Mn2Fe3 (Fmmm), pressurized to 6 GPa; DFT (PBEsol); volume 10.5 Å³/atom
NbMo2Si6 (C222), (001) biaxial strain, ε = +1%; DFT (PBEsol); mean density of states in a window of roughly ±0.2 eV centred on EF 0.278 states/eV per atom; strain energy Es 3.659 meV per atom; half-trace of the in-plane stress tensor (compression negative) 4.189 GPa
hafnium triselenide (P2_1/m), uniaxial strain ε = -0.75% along [010]; rVV10; strain energy Es 0.540 meV per atom; σ (uniaxial, tension positive) -0.877 GPa
spinel cadmium gallium oxide; r2SCAN meta-GGA; E_form -1.86 eV atom⁻¹ [measured: formation enthalpy -324.1 kcal/mol (298 K)]
orthorhombic lanthanum orthotantalate; r2SCAN meta-GGA; frequency of the lowest Γ-point optical mode (negative values denote imaginary frequencies) 54.45 1/cm; relative permittivity εr (electronic contribution, averaged over directions) 4.692; n_avg (long-wavelength limit, mean over directions) 2.166 [measured: LaTaO4 (monoclinic P21/c): electronic permittivity 4.63 (ceramic, 300 K, infrared reflectivity fit)]
In2Al2AsBi3 (P-4m2), lattice fixed to that of In2Al2AsSb3; DFT (PBEsol); theoretical band-gap energy 0.00 eV
Hf3Ru2Co (P4/mmm); DFT (PBEsol); frequency of the lowest Γ-point optical mode (negative values denote imaginary frequencies) 68.94 1/cm
Be4Zn4S5Se3 (P3m1); DFT (PBEsol); E_form -0.83 eV atom⁻¹